Computed values

Calculations on Pb4CGe3 (P-4m2) with HSE12 (remark: without LO-TO splitting) yield a highest zone-center phonon of 421 cm-1.
Calculations on rhombohedral As₂In₇P₅ (R3m, #160) with PET-OMat-S (machine-learned potential) (remark: without LO-TO splitting) yield a highest zone-center phonon of 311 cm-1.
With HSE06, we obtain for Mn3Mg2STe4 (R3m) (remark: not the ground state; without LO-TO splitting) a highest zone-center phonon of 361 cm-1.
With PBEsol, we obtain for tetragonal LiO (lithium oxide) (P4₂/mnm, #136) (at 20 GPa) (remark: without LO-TO splitting) a highest zone-center phonon of 911 cm-1. In the lab, LiO (P63/mmc) at ambient pressure shows a highest zone-centre phonon of 790 cm⁻¹ (powder, Raman).
With r2SCAN, we obtain for LiLuZn (P-62m) (remark: without LO-TO splitting) a highest zone-center phonon of 411 cm-1.
Calculations on trigonal intermetallic Mg₃AuCu₂ (P3̄m1, #164) with PET-OMat-S (machine-learned potential) (remark: without LO-TO splitting) yield a highest zone-center phonon of 264 cm-1.
Calculations on monoclinic Na₂Cu₂ZrSe₄ (sodium copper zirconium selenide) (C2/m, #12) (on the lattice of Na2Cu2ZrS4) with SevenNet-0 (machine-learned potential) (remark: without LO-TO splitting) yield a highest zone-center phonon of 225 cm-1.
Calculations on tetragonal Ag₂InGaTe₄ (silver indium gallium telluride) (I4̄, #82) with r2SCAN (remark: without LO-TO splitting) yield a highest zone-center phonon of 194 cm-1.